formula, space group, case, expt., functional, remark, computed E_gap [eV]
GaAl3N4, "P3m1, no. 156", "biaxial ε_∥ = -1.5%, (0001) plane", "GaAl3N4 (alloy, P63mc): band gap 5.2 eV (film, doped, 295 K, photoluminescence)", GW (G0W0@PBEsol), -, 4.89
GaS, -, "2D sheet, with the lattice vectors of GaSe", -, GGA-PBEsol, -, 1.54
In2GaAlN4, "I-4, no. 82", applied [100]–[001] shear of +3%, -, HSE06@PBE, -, 1.97
Mg2ZnO3, P-3m1, +1.2% biaxial strain in the (0001) plane, -, LDA, -, 3.25
TiSn2S3Se3, "P3m1, no. 156", "biaxial ε_∥ = -2.4%, (0001) plane", -, LDA, -, 0.00
NiAg2Al5, "Pmm2, no. 25", "biaxial ε_∥ = -1.2%, (001) plane", -, GGA-PBE, -, 0.00
InSe, "R3m, no. 160", "biaxial ε_∥ = -0.75%, (0001) plane", "unstrained InSe (γ, R3m): band gap 1.25 eV (single crystal, 298 K, PL peak energy, exfoliated multilayer flake about 20 nm thick, photoluminescence)", LDA, -, 0.23
NbZr2O6, "P-3m1, no. 164", -, -, vdW-DF-cx, -, 0.00
LiSbSe2, "Cm, no. 8", "biaxial ε_∥ = +3%, (001) plane", -, B3LYP, "doubtful: the step to a band edge, which was taken from another method's bands, may not hold here", 0.94
GaAlN2, "Pmn21, no. 31", "+2.4% strain along [100], no Poisson relaxation", -, WC, -, 2.64
Hf3TaTi2N6, "C2/m, no. 12", "biaxial ε_∥ = -3%, (001) plane", -, revTPSS, -, 0.00
CrSe, P63/mmc, -, -, HSE, not the ground state, 0.00
CaIrS2O, "Cmcm, no. 63", -, -, GGA-PBE, -, 0.00
Zn3InAlO6, "R3m, no. 160", -, -, SCAN, -, 1.66
TaNbBi2, "Cm, no. 8", -, -, LDA, -, 0.00
LaLuO3, "P3m1, no. 156", "biaxial ε_∥ = +2.4%, (0001) plane", "unstrained LaLuO3 (perovskite, Pnma): optical gap 5.6 eV", HSE06@PBE, -, 5.90
FePtSi4, "R-3m, no. 166", -, -, r²SCAN, -, 0.00
Sr3Ti2SnO9, P4/mmm, +1.2% uniaxial strain along [100], -, GGA-PBEsol, -, 1.73
RuCoNi2Si8, Cmmm, -, -, r²SCAN, -, 0.00
InCu7O4, "C2/m, no. 12", "biaxial ε_∥ = +2.4%, (001) plane", -, GGA-PBE, -, 0.63
alpha-SnSe, -, -, "band gap 0.9 eV (Pnma, indirect)", r2SCAN+rVV10, -, 0.81
Cs2HgGeCl6, "Amm2, no. 38", -, -, r²SCAN, doubtful: so small a gap may close between the k-points, 0.07
BaCd2P2, "P-3m1, no. 164", "biaxial ε_∥ = -2.4%, (0001) plane", "unstrained BaCd2P2 (P-3m1): band gap 1.46 eV (powder, photoluminescence)", GW (G0W0@PBE), -, 1.17
Sr2NCl, "R-3m, no. 166", -, -, optB88-vdW, -, 2.04
Ta2O5, "Pmmn, no. 59", -, Ta2O5 (phase not stated): band gap 3.85 eV (crystalline), PBE0@PBE, -, 4.67
Ti3InN4, Pm-3m, -, -, WC, -, 0.00
YScAl2N4, "Pmm2, no. 25", "-2.25% biaxial strain parallel to (100), zero out-of-plane strain", -, GGA-PBE, -, 0.78
ScZr3Si4, Imm2, "+3% biaxial strain in the (001) plane, other dimensions held", -, LDA, -, 0.00
MgH2, "P42/mnm, no. 136", external pressure of 16 GPa, -, GGA-PBEsol, -, 3.38
Ge4S2SeTe, "Cm, no. 8", -, -, GGA-PBEsol, -, 0.20
BeZn4Te5, "I-4m2, no. 119", -, -, vdW-DF-cx, -, 1.35
Pb5SnSe6, "P2/m, no. 10", "biaxial ε_∥ = +0.8%, (010) plane", -, r²SCAN, -, 0.27